SrLa2HfO6 (R-3); DFT-PBEsol; formation energy: -3.4 eV/atom
Ga2 Hf1 Mg2 Rh2 Zr1 (P-4m2); PET-OMat-S (machine-learned potential); formation energy: -0.5 eV/atom
cubic calcium manganese oxide; optB88-vdW (remark: not the ground state); formation energy: -2.6 eV/atom; vs expt.: CaMnO3 (Pnma): formation enthalpy = -1238 kJ/mol (powder)
Li1 Lu1 Ni1 Pb1 (F-43m); DFT-PBEsol; formation energy: -0.4 eV/atom
Lu3AlO (Pm-3m); hybrid DFT (HSE06) (remark: doubtful: it includes the strain energy of another functional's geometry); formation energy: -1.3 eV/atom
Al1 Pd3 (Pm-3m); rSCAN (remark: doubtful: it includes the strain energy of another functional's geometry); formation energy: -0.6 eV/atom
Bi1 La1 O3 (C2/m); hybrid DFT (HSE06); formation energy: -2.3 eV/atom
Au2 Ni5 Rh4 (P-1); MACE-MPA-0 (machine-learned potential); formation energy: 0.1 eV/atom
Fe1 N1 Ni2 Pd1 (P4/mmm); MACE-MPA-0 (machine-learned potential); formation energy: -0.1 eV/atom
Mg2Cd2ZnSe5 (R3m); SCAN+rVV10 (remark: doubtful: it includes the strain energy of another functional's geometry); formation energy: -0.9 eV/atom
VSn2 (Fddd); PET-OMat-S (machine-learned potential); formation energy: -0.1 eV/atom
Co2 Cr1 N1 Pd1 (P4/mmm); DFT (r2SCAN) (remark: doubtful); formation energy: -0.1 eV/atom